Computed values

When a Si atom occupying a Ti lattice site in SnTi$_3$ in No. 221 (1 in 24) is calculated with MACE-MPA-0 (machine-learned potential), the energy of substitution is -0.3 eV.

We ran HSE06 on a (110) slab of CuRh$_4$Zr$_5$ in No. 123 (9.3 Å film) and found that its average DOS within approximately ±0.2 eV of the Fermi level is 0.537 states/eV per atom.

We ran HSE06 on Au$_6$Pd$_3$Mn$_2$ in No. 12 (remark: doubtful: it includes the strain energy of another functional's geometry) and found that its ΔE$_f$ is -0.3 eV/atom.

When a Mo atom occupying a vanadium lattice site in V$_2$AgScO$_7$ in No. 5 (1 in 6) is calculated with PBEsol+DMFT, the largest local d moment surviving at long times in the paramagnet is 0.768 μ_B and the largest equal-time local magnetic moment of any d shell is 1.636 μ_B.

When a neutral Se vacancy defect (site 1 of 9) in Sn$_3$Ta$_2$SSe$_9$ in No. 1 (30-atom cell, from the pure elements) is calculated with LDA (remark: doubtful: it includes the strain energy of another functional's geometry), the formation energy is 2.1 eV.

We ran HSE06 on a (110) slab of AgZrHf in No. 107 (6.8 Å film) and found that its calculated band gap is 0.0 eV.

When the (010) surface of SrZn2Sn2 in P21/m (4.5 Å film) is calculated with v2-sregTM (remark: doubtful), the E$_{vac}$ − E$_F$ is 3.7 eV.

When a Zn atom occupying a Ge lattice site (site 1 of 2) in alpha-Ge$_3$N$_4$ (1 in 12) is calculated with r2SCAN, the energy of substitution is 3.8 eV.

When a Pr atom occupying a Ce lattice site in ceria (CeO$_2$) (1 in 16) is calculated with r2SCAN, the total magnetization of the cell is 1 μ_B and the largest local spin magnetic moment μ$_{spin}$ is 1.187 μ_B.

When a (110) slab of AlV$_8$Ge$_2$ in No. 12 (7.9 Å film) is calculated with HSE06, the E$_{vac}$ − E$_F$ is 3.9 eV.

We ran BEEF-vdW on a H atom occupying an O lattice site (5-fold site) in Ir$_3$Ca$_5$O$_{12}$ in No. 189 (1 in 24) (remark: doubtful: the average over energy may be far from the value at the Fermi level itself, and can even change the other way) and found that its average DOS within approximately ±0.4 eV of the Fermi level is 0.506 states/eV per atom.

We ran PET-OMat-S (machine-learned potential) on the (11-20) surface of Ni3Fe in R-3m (4.9 Å film) and found that its E$_{surf}$ is 2.4 J m⁻².

When a P atom occupying a C lattice site (next to 3 Mo and 3 Ti) in Mo$_3$TiC$_2$N$_2$ in No. 156 (1 in 8) is calculated with BEEF-vdW (remark: doubtful: it includes the strain energy of another functional's geometry), the energy of substitution is 0.2 eV.

We ran PBEsol on CuInS2 in Pnma and found that its bulk elastic modulus is 79 GPa. As measured, CuInS2 (I-42d) has a bulk modulus of 75 GPa.

We ran r2SCAN on neutral As on the Ga site (site 3 of 3) in Ga$_3$In$_4$PAs$_6$ in No. 1 (28-atom cell) and found that its average outward relaxation of the first-neighbor shell around the defect is 0.128 angstrom and its largest displacement magnitude among host-lattice atoms is 0.148 angstrom.

When RhPt8Pd2 in C2/m is calculated with PBEsol (remark: without LO-TO splitting), the ω$_{max}$(Γ) is 203 cm⁻¹.

When a (0001) slab of Li$_3$As in No. 194 (15.6 Å film) is calculated with r2SCAN, the valence band maximum below the vacuum level is 3.1 eV.

We ran PBEsol on a neutral As vacancy defect (site 2 of 3) in Pt$_3$RuLa$_2$As$_4$ in No. 115 (30-atom cell, from the pure elements) and found that its formation energy is 1.0 eV.

We ran LDA on CoNiCu2 in P3m1 and found that its average DOS within approximately ±0.4 eV of the Fermi level is 0.904 states/eV per atom, its spin polarization around the Fermi energy is -52.98 % and its largest local spin magnetic moment μ$_{spin}$ is 1.502 μ_B.

When a (001) surface slab of ZnNaCsS$_2$ (about 8 Å thick (on the ordered crystal's own axes), with Se for the outermost S) is calculated with HSEsol, the electron affinity (EA) is 2.3 eV.

When a sheet of SbSeCl in C2/m (4 layers) is calculated with PET-MAD-S 1.6+D3(BJ) (machine-learned potential), the cleaving energy is 0.3 J m⁻².

We ran rev-vdW-DF2 on a Cd atom occupying a Ge lattice site (site 2 of 3) in IrGe$_4$ in No. 152 (1 in 24) (remark: doubtful: it includes the strain energy of another functional's geometry) and found that its energy of substitution is 0.8 eV.

When neutral Se on the Te site in CuTe$_2$Se$_2$ in No. 2 (30-atom cell, from the pure elements) is calculated with PBEsol, the formation energy is 0.1 eV.

When In$_5$Hf$_3$ in No. 65 is calculated with r2SCAN, the average DOS within approximately ±0.4 eV of the Fermi level is 0.480 states/eV per atom.